First-principles data

Calculations on Al2CoCu in P4/mmm with DFT (PBEsol) yield a density of states within about 0.2 eV of the Fermi level of 0.523 states/eV per atom, a mean Fermi velocity of 4.716 10⁵ m/s, a shear modulus (Hill average) of 72.41 GPa, a Young's modulus (Hill average) of 189.1 GPa, an elastic constant C11 of 298.8 GPa and an elastic constant C12 of 52.05 GPa.
Calculations on C2GeSi in R3m (at 8 GPa) with mTASK yield a density of states within about 0.2 eV of the Fermi level of 0.211 states/eV per atom.
Calculations on Ga2SeTe2 in Imm2 (+1.5% uniaxial strain along [100]) with DFT (PBEsol) yield a volume of 29.1 Å³/atom.
Calculations on Co2PdRu2Mn in P4mm with SevenNet-l3i5 (machine-learned potential) (remark: not the ground state) yield an elastic constant C44 of 120.6 GPa, a Poisson's ratio (Hill average) of 0.230, a longitudinal speed of sound in a polycrystal of 4.921 km/s, a transverse speed of sound in a polycrystal of 2.914 km/s and an elastic Debye temperature of 414.5 K.
With HISS, we obtain for Cu2Co3 in R-3m a calculated band gap of 0.00 eV.
With DFT (PBEsol), we obtain for Ga8N4As3Sb in P3m1 a volume of 17.2 Å³/atom.
With GLLB-SC, we obtain for Cd4BeMgSe6 in P3m1 a hole mass (harmonic mean over directions) of 0.374 m_e.
With r²SCAN+SOC, we obtain for Sn5AuSc in P4/mmm (remark: doubtful) a density of states within about 0.2 eV of the Fermi level of 0.482 states/eV per atom.
Calculations on Cu2Ti2Co in P-3m1 with r2SCAN meta-GGA yield a calculated band gap of 0.00 eV.
Calculations on PbAg2BaSi in I4mm with r2SCAN meta-GGA yield a volume of 25.1 Å³/atom.
With TPSS, we obtain for WTa2N3 in P-6 a volume of 11.4 Å³/atom.
With MS-B86bl, we obtain for hexagonal VSi2 (+1% biaxial strain in the (11-20) plane) a volume of 12.8 Å³/atom. Experimentally, unstrained VSi2 (P6422) has a volume of 12.82 Å³/atom (diffraction).
Calculations on SnBiSe3 in R-3 with r²SCAN+D3(BJ) yield a calculated smallest direct gap of 0.275 eV.
Calculations on Hf2Ir2CoNiAl2 in P-4m2 (+1% uniaxial strain along [100]) with r2SCAN meta-GGA yield a magnetic moment of 0.15 μB/atom.
Calculations on Ag4Ni5 in I4/mmm with PET-OMat-S (machine-learned potential) yield an elastic constant C44 of 66.99 GPa, a Poisson's ratio (Hill average) of 0.343, a longitudinal speed of sound in a polycrystal of 4.433 km/s, a transverse speed of sound in a polycrystal of 2.166 km/s and an elastic Debye temperature of 301.9 K.
Calculations on C6H5FN2 in P-1 with rVV10 yield a formation energy of -0.23 eV/atom.